Task: estimate the r2SCANh result for YAB (YAl3(BO3)4) (R32).
Answer: average volume per atom 8.9 A^3/atom
Experiment gives it a volume of 9.02 Å³/atom (diffraction).

Q: What does r2SCAN meta-GGA give for Ba3Lu4O9 (R3)?
A: The Debye average elastic wave velocity (v_m) is 2.97 km s⁻¹, the maximum sound velocity over all directions is 5.38 km s⁻¹, the minimum acoustic velocity v_min over all propagation directions is 2.32 km s⁻¹, the polycrystalline specific acoustic impedance ρv_L is 39.9 MRayl and the Cahill's glass limit of the phonon thermal conductivity at 300 K is 0.82 W m-1 K-1.

Q: What does r2SCAN meta-GGA give for the (10-10) surface plane of quartz-type BPO4 (P3121)?
A: The IP is 9.36 eV.

Q: What does r2SCAN+U give for SrMnO2Br (Cmcm)?
A: The ρ_calc is 4.30 g cm⁻³ and the energy above the convex hull of competing phases is -33 meV atom⁻¹.

Q: What does r2SCAN+rVV10 give for Ta2O3(TeO3)2 (P21/c)?
A: The average volume per atom is 14.5 A^3/atom.
In experiments on Ta2O3(TeO3)2 (P21/c), the volume is 14.55 Å³/atom (diffraction).

Task: estimate the r2SCAN meta-GGA result for Cd2SnGeN4 (Pmn21).
Answer: shear modulus of elasticity 59 GPa and Young's modulus E 156 GPa

Q: What does derived from AMSET without the carriers' screening of phonons (r2SCAN's bands fitted to HSE06's, with spin-orbit coupling), and from the phonons' Boltzmann equation (r2SCAN+rVV10) give for HgAlSbTe (R3m)?
A: The peak n-type ZT at 600 K with the lattice thermal conductivity scaled from 300 K is 0.361.

Q: What does the Boltzmann equation for a metal (on r2SCAN's electron-phonon coupling, with PBEsol's spin-orbit correction) give for Ti3WC4 (R-3m)?
A: The r2SCAN electron mean free path at 300 K, including any spin-orbit correction is 5.7 nm, the intrinsic (phonon-limited) resistivity ρ at 300 K is 35.86 μΩ·cm, the electrical resistivity of a square nanowire 8 nm wide at 300 K (r2SCAN, with any SOC correction) is 55.0 μΩ·cm, the Drude relaxation time at 300 K (r2SCAN, with any spin-orbit correction) is 7.3 fs, the resistivity anisotropy ρ_max/ρ_min (r2SCAN, with any spin-orbit correction) is 1.20 and the phonon-limited resistivity at 300 K along the most conductive direction (r2SCAN, with any spin-orbit correction) is 31.84 μΩ·cm.

Task: estimate the r2SCAN+U result for Ca6MnSc(BO3)6 (P-1).
Answer: average volume per atom 10.9 A^3/atom

Q: What does r2SCAN meta-GGA give for AgCuCdSnSe4 (I-4)?
A: The ρ_calc is 5.69 g cm⁻³, the energy above the convex hull of competing phases is 13 meV atom⁻¹ and the energy of cohesion is 3.07 eV per atom.

Q: What does r2SCAN meta-GGA give for Ta6C3N (R3)?
A: The theoretical bandgap energy is 0.00 eV.

Q: What does strained cells' levels (r2SCAN, without spin-orbit coupling) give for AgGa5Te8 (P-42m)?
A: The hole deformation potential is 2.4 eV.

Q: What does r2SCAN+rVV10 give for the (001) surface plane of Bi2OSe2 (P4/nmm)?
A: The specific surface energy is 0.28 J m⁻².

Task: estimate the r2SCAN+D4 result for LaBiO2I2 (Pmma).
Answer: theoretical bandgap energy 2.96 eV

Task: estimate the HSE06+D3 result for SnClF (Pnma).
Answer: formation energy from the elements -1.74 eV per atom

Task: estimate the strained cells' levels (r2SCAN, without spin-orbit coupling) result for ZrGeO3 (R-3).
Answer: hole deformation potential 0.8 eV

Task: estimate the r2SCAN+rVV10 result for Mg3Te2S (Cc).
Answer: maximum directional lattice thermal conductivity at 300 K from the Boltzmann transport equation with r2SCAN 7.66 W m-1 K-1

Q: What does r2SCAN+rVV10 give for Ca4GaSi3 (Pmm2)?
A: The formation energy from the elements is -0.62 eV per atom.

Q: What does r2SCAN meta-GGA give for Tl2O3 (R-3c) (remark: without scattering by electrons)?
A: The κ_lat along the a axis at 300 K from the phonon Boltzmann equation in r2SCAN is 7.01 W m-1 K-1, the lattice contribution to the thermal conductivity along b at 300 K (Boltzmann transport, r2SCAN meta-GGA) is 7.01 W m-1 K-1, the lattice thermal conductivity along the c axis at 300 K (BTE, r2SCAN) is 6.07 W m-1 K-1, the directionally averaged lattice thermal conductivity κ_l at 300 K for a monoisotopic composition (Peierls–Boltzmann equation, r2SCAN) is 6.70 W m-1 K-1 and the maximum directional lattice thermal conductivity at 300 K from the Boltzmann transport equation with r2SCAN is 7.01 W m-1 K-1.

Task: estimate the r2SCAN+rVV10 result for the (11-20) surface plane of HfSe (P-6m2).
Answer: specific surface energy 1.88 J m⁻²

Q: What does derived from the Bethe-Salpeter equation (on r2SCAN's bands, from G0W0's gap), with any spin-orbit correction give for layered LiCoO2 (R-3m)?
A: The excitation energy of the lowest optically active exciton, including any spin-orbit correction is 2.49 eV.

Q: What does r2SCAN meta-GGA give for AgReF6 (R-3)?
A: The average volume per atom is 15.4 A^3/atom.

Task: estimate the r2SCAN meta-GGA result for Sc4CoNi2 (R-3m).
Answer: ρ_calc 4.86 g cm⁻³, energy above the convex hull of competing phases 55 meV atom⁻¹, energy of cohesion 4.62 eV per atom and Fermi-level density of states 0.50 per eV per atom

Q: What does r2SCAN meta-GGA give for BaAg2Au4 (I4/mmm)?
A: The average volume per atom is 21.2 A^3/atom.

Task: estimate the r2SCAN meta-GGA result for triclinic CuWO4 (P-1).
Answer: ρ_calc 7.74 g cm⁻³, energy above the convex hull of competing phases 4 meV atom⁻¹ and energy of cohesion 5.65 eV per atom
Measurements on CuWO4 (P-1) find a density of 7.5 g/cm³ (298 K).

Task: estimate the r2SCAN meta-GGA result for the (121) surface plane of Ti3P (P42/n).
Answer: specific surface energy 2.21 J m⁻²

Task: estimate the r2SCAN meta-GGA result for the (210) surface plane of W3Al2C (P4132).
Answer: specific surface energy 2.38 J m⁻²

Q: What does the Boltzmann equation for a metal (on r2SCAN's electron-phonon coupling, with PBEsol's spin-orbit correction) give for TiV4W (F-43m)?
A: The r2SCAN electron mean free path at 300 K, including any spin-orbit correction is 1.5 nm, the phonon contribution to the electrical resistivity at 300 K at the r2SCAN level, with any spin-orbit coupling (SOC) correction included is 133.21 μΩ·cm, the electrical resistivity of a square nanowire 8 nm wide at 300 K (r2SCAN, with any SOC correction) is 153.5 μΩ·cm, the electron momentum relaxation time at 300 K (Drude model) is 4.11 fs, the resistivity anisotropy ρ_max/ρ_min (r2SCAN, with any spin-orbit correction) is 1.00 and the phonon-limited resistivity at 300 K along the most conductive direction (r2SCAN, with any spin-orbit correction) is 133.21 μΩ·cm.

Q: What does r2SCAN meta-GGA give for ordered V5Ge1.5Si1.5 (Fmm2)?
A: The hyperbolic bandwidth is 0.00 eV, the CIELAB chroma is 3, the CIE L* is 79, the a* (redness/greenness) is 2, the yellowness (b*) is 2 and the minimum ħω_p over polarizations is 1.48 eV.

Q: What does DFT (PBEsol) give for Mg3In2S6 (C2/m)?
A: The magnetization M is 0.00 μB/atom.

Q: What does r2SCAN meta-GGA give for GdTiTaO6 (P312) (remark: without scattering by spins)?
A: The κ_lat along the a axis at 300 K from the phonon Boltzmann equation in r2SCAN is 3.74 W m-1 K-1, the lattice contribution to the thermal conductivity along b at 300 K (Boltzmann transport, r2SCAN meta-GGA) is 3.74 W m-1 K-1, the lattice thermal conductivity along the c axis at 300 K (BTE, r2SCAN) is 2.36 W m-1 K-1, the directionally averaged lattice thermal conductivity κ_l at 300 K for a monoisotopic composition (Peierls–Boltzmann equation, r2SCAN) is 3.29 W m-1 K-1 and the maximum directional lattice thermal conductivity at 300 K from the Boltzmann transport equation with r2SCAN is 3.74 W m-1 K-1.

Q: What does r2SCAN meta-GGA give for PtSiSb (Pbca)?
A: The absorption length at 30.4 nm (TDDFT) is 21.4 nm, the absorption length at 58.4 nm (TDDFT) is 18.0 nm, the TDDFT reflectance at 30.4 nm is 0.46 % and the TDDFT reflectance at 58.4 nm is 8.2 %.